DFT results

| crystal | symmetry | system | experiment | functional | volume [Å³ per atom] |
|---|---|---|---|---|---|
| rock-salt GaTe | Fm-3m, cubic | - | GaTe (C2/m): volume 29.94 Å³/atom (diffraction) | PBE+D3(BJ) | 25.0 |
| trigonal AgCuAl$_{3}$ | P3m1, trigonal | - | - | SevenNet-l3i5 (machine-learned potential) | 16.7 |
| GaP | - | P = 2 GPa | GaP (F-43m) at ambient pressure: volume 20.24 Å³/atom (diffraction) | DFT (LDA) | 19.7 |
| alpha-Pt$_{2}$Si | - | - | volume 15.49 Å³/atom (diffraction) | DFT-PBE | 16.0 |
| rock-salt LaP | Fm-3m, cubic | +1.5% strain applied along the [001] axis | unstrained LaP (Fm-3m): volume 27.18 Å³/atom (diffraction) | PBE+D3 | 27.4 |
| fluorite CdF2 | Fm-3m | +1.6% biaxial strain in the (001) plane | unstrained CdF2 (Fm-3m): volume 13.03 Å³/atom (diffraction) | PET-OMat-S (machine-learned potential) | 14.1 |
| tetragonal RbN$_{3}$ | P4/mmm, tetragonal | P = 8 GPa | - | DFT-PBEsol | 15.2 |
| rock-salt ZrC | Fm-3m | - | volume 12.98 Å³/atom (298 K, diffraction) | DFT-PBEsol | 12.7 |